Simulation summary

According to DFT-r2SCAN, Zn$_{2}$NF [#33] has an electronic permittivity of 3.38, a lowest optical vibration at Γ of 42 cm⁻¹, a highest vibration at Γ, with the longitudinal shift of 809 cm⁻¹ and a mean frequency of the polar vibrations of 131 cm⁻¹.
At the HSE06, on the structure from r²SCAN+U level, Ag$_{2}$CuO$_{4}$ [#14] shows an electronic permittivity of 8.44.
According to DFT-HSE06, TaCuLi₂Te₂S₂ [Cmm2] has an electronic permittivity of 4.20, a lowest optical vibration at Γ of 50 cm⁻¹ and a highest vibration at Γ, with the longitudinal shift of 443 cm⁻¹.
At the DFT-r2SCAN level, Si$_{7}$P$_{9}$H$_{3}$ [#143] shows an electronic permittivity of 6.79, a lowest optical vibration at Γ of 67 cm⁻¹, a highest vibration at Γ, with the longitudinal shift of 2202 cm⁻¹ and a polar coupling factor 1/ε∞ − 1/ε0 of 0.0141.
At the HSEsol level, MgHgS$_{2}$ [#166] shows an electronic permittivity of 5.18, a lowest optical vibration at Γ of 86 cm⁻¹ and a highest vibration at Γ, with the longitudinal shift of 435 cm⁻¹.
According to DFT-r2SCAN, CuSi$_{2}$P$_{3}$ [#9] has an electronic permittivity of 12.68, a lowest optical vibration at Γ of 95 cm⁻¹, a highest vibration at Γ, with the longitudinal shift of 535 cm⁻¹ and a mean frequency of the polar vibrations of 317 cm⁻¹.
According to DFT-r2SCAN, Ca$_{2}$Nb$_{2}$O$_{7}$ [#9] has an electronic permittivity of 4.90, a lowest optical vibration at Γ of 50 cm⁻¹, a highest vibration at Γ, with the longitudinal shift of 885 cm⁻¹ and a mean frequency of the polar vibrations of 97 cm⁻¹.
At the r²SCANh level, SnGeS$_{2}$ [#26] shows an electronic permittivity of 9.83, a lowest optical vibration at Γ of 39 cm⁻¹ and a highest vibration at Γ, with the longitudinal shift of 331 cm⁻¹.
At the B3LYP level, CaGe$_{3}$Se$_{4}$ [#1] shows an electronic permittivity of 8.02, a lowest optical vibration at Γ of 59 cm⁻¹ and a highest vibration at Γ, with the longitudinal shift of 222 cm⁻¹.
At the DFT-r2SCAN level, CaAl2O4 [P63mc] shows an electronic permittivity of 2.18, a lowest optical vibration at Γ of 82 cm⁻¹ and a highest vibration at Γ, with the longitudinal shift of 1161 cm⁻¹.
According to r²SCAN0, K$_{2}$Hf$_{3}$O$_{6}$(O$_{2}$) [#11] has an electronic permittivity of 3.06, a lowest optical vibration at Γ of 64 cm⁻¹ and a highest vibration at Γ, with the longitudinal shift of 1012 cm⁻¹.
According to HSE06, on the structure from r²SCAN, Gd$_{2}$AlSbO$_{7}$ [#74] has an electronic permittivity of 3.85.
According to r²SCANh, InGa$_{2}$N$_{3}$ [#36] has an electronic permittivity of 5.72, a lowest optical vibration at Γ of 117 cm⁻¹ and a highest vibration at Γ, with the longitudinal shift of 721 cm⁻¹. Experiment gives InGa2N3 (alloy, P63mc) an electronic permittivity of 5.48 (film, NIR-UV spectroscopic ellipsometry).
At the DFT-r2SCAN level, Hf$_{3}$ZrO$_{8}$ [#111] shows an electronic permittivity of 4.81, a lowest optical vibration of 65 cm⁻¹ and a highest vibration at Γ, with the longitudinal shift of 730 cm⁻¹.
According to r²SCANh, Pb$_{2}$ZrTiO$_{6}$ [#160] has an electronic permittivity of 5.77, a lowest optical vibration at Γ of 32 cm⁻¹ and a highest vibration at Γ, with the longitudinal shift of 817 cm⁻¹. Measurements on PbZr0.5Ti0.5O3 (perovskite, P4mm) find an electronic permittivity of 5.64 (film, spectroscopic ellipsometry).
At the HSE06+D3 level, Sb$_{2}$TeSe$_{2}$ [#166] shows an electronic permittivity of 31.81, a lowest optical vibration at Γ of 54 cm⁻¹ and a highest vibration at Γ, with the longitudinal shift of 208 cm⁻¹.